Computed values

BaSr3Hg2Bi4 in Cm; PBE (remark: doubtful: it includes the strain energy of another functional's geometry); formation energy: -0.66 eV/atom
trigonal Ti2C (11-20) in R-3m, thickness t = 6.1 Å; PBEsol; work function: 3.17 eV
GaAlN2 in P3m1, neutral point defect V_N (next to 4 Al), biaxially strained by +1.6% in the (0001) plane, supercell of 32 atoms, pure-element chemical potentials; PBEsol; formation energy: 5.66 eV
γ-InSe, two-dimensional crystal, 1L; HSE06@PBE; calculated smallest direct gap: 2.397 eV [experiment: bulk InSe (rhombohedral, R3m): smallest direct gap 1.35 eV]
TiCrH (010) in Amm2, thickness t = 6.4 Å; PBEsol (remark: doubtful); work function: 3.79 eV
WS2, two-dimensional crystal; PBE; ionization potential: 5.72 eV
tetradymite-type Sb2SeTe2, two-dimensional crystal, thickness of 2 layers; HSE06; calculated band gap: 0.60 eV [experiment: bulk Sb2SeTe2 (R-3m): band gap 0.34 eV (296 K, optical transmission)]
rhombohedral Cr2S3, point defect As_S, 1 out of 18; PBEsol; substitution energy: 1.52 eV
Cd6SSe5 in P3m1; PBEsol; lattice constant a: 4.277 Å; lattice constant c: 20.95 Å
MoRu (11-20) in P-6m2, thickness t = 6.9 Å; PBEsol; density of states within about 0.2 eV of the Fermi level: 1.161 states/eV per atom
Na2Te in Pnma, point defect Se_Te, 1 out of 8; PBE+D3(BJ) (remark: doubtful: it includes the strain energy of another functional's geometry); substitution energy: -0.40 eV
In2Ga2AlSb3As2 in Cm; MACE-MPA-0 (machine-learned potential); bulk modulus: 48 GPa
cubic SrSnO3 in Pm-3m, Ni substituting for Sn, 1 in 8; PBE; lattice constant a: 4.074 Å; mean distance from the doped site to its 6 nearest neighbours: 1.948 Å; change in volume per atom: -2.458 %
PbC2O4 in P-1, sheet, 1 layer; rev-vdW-DF2; electron affinity: 3.07 eV
MgZnO2 in P3m1, neutral point defect V_Mg (site 2 of 3), 36-atom supercell, elemental reference states; MACE-MPA-0 (machine-learned potential); formation energy: 6.88 eV
BN in F-43m, (110) surface, 11.5 Å film; r2SCAN; calculated band gap: 3.07 eV [experiment: bulk BN (zincblende, F-43m): band gap 6.4 eV (300 K)]
InGaNAs (11-20) in P3m1, thickness t = 3.7 Å; r2SCAN; calculated band gap: 1.63 eV
AuCu I (110), thickness t = 8.0 Å; EAM (force field); surface energy: 1.41 J/m2
1T-PtSe2 in P-3m1; PBE+D3(BJ); lattice constant a: 3.772 Å; lattice constant c: 4.824 Å; density: 9.861 g/cm³; mean distance to the nearest neighbour: 2.526 Å; mean distance from Se to its 3 nearest neighbours: 2.526 Å [experiment: a = 3.728, c = 5.081 Å (Cd(OH)2 type, 293 K, X-ray powder diffraction), density 9.53 g/cm³]
AlInN2 (11-20) in R-3m, thickness t = 9.2 Å; MACE-MPA-0 (machine-learned potential); surface energy: 1.32 J/m2
δ-Al3Ni2 (0001), thickness t = 19.6 Å; r2SCAN; work function: 4.33 eV
GeSiO4 in P2_1; HSEsol; calculated widest gap near the Fermi level: 6.013 eV; calculated gap between filled and empty levels: 6.013 eV
MnP, (001)-oriented slab, roughly 9 Å in thickness, outermost P sites occupied by B; PBE; density of states within about 0.2 eV of the Fermi level: 0.771 states/eV per atom; spin polarisation near the Fermi level: -29.87 %; largest spin moment on one atom: 2.055 μB
MoSeTe in P-3m1, two-dimensional crystal, 1L; HSE06@PBE; calculated smallest direct gap: 1.976 eV
MoTe4Br in P-1, two-dimensional crystal, thickness of 2 layers; r2SCAN+D3(BJ); electron affinity: 3.97 eV
ScInAlAs3 in P3m1, neutral point defect As_i, 24-site supercell; PW91; density of states within about 0.4 eV of the Fermi level: 0.228 states/eV per atom
TaMo5 in Cmmm, point defect Pb_Mo (next to 4 Mo and 4 Ta), 10% Pb-doped; r2SCAN; density of states within about 0.4 eV of the Fermi level: 0.578 states/eV per atom
RbSn3 (0001) in P6_3/mmc, thickness t = 10.7 Å; PBEsol; mean distance to the nearest neighbour: 3.209 Å; distance between the film's outermost nuclei: 9.198 Å; shortest distance between two atoms: 2.985 Å
SrCo2Ge2 (101) in I4/mmm, thickness t = 7.5 Å; PBEsol; surface energy: 1.33 J/m2
TaNbO5 in C2/m, neutral point defect V_O (site 3 of 4), 28-site supercell; PBE (remark: doubtful: the moment doesn't fit the electron count, so bands are partly filled on this k-mesh); net spin moment of the cell: 1.754 μB; largest spin moment on one atom: 0.413 μB
SnGeSSe in Pm, two-dimensional crystal, 1L; PBE; calculated band gap: 1.05 eV
Na4AgCl5 in Immm, point defect Se_Cl (site 2 of 3), 1 out of 15; PBE; substitution energy: 2.34 eV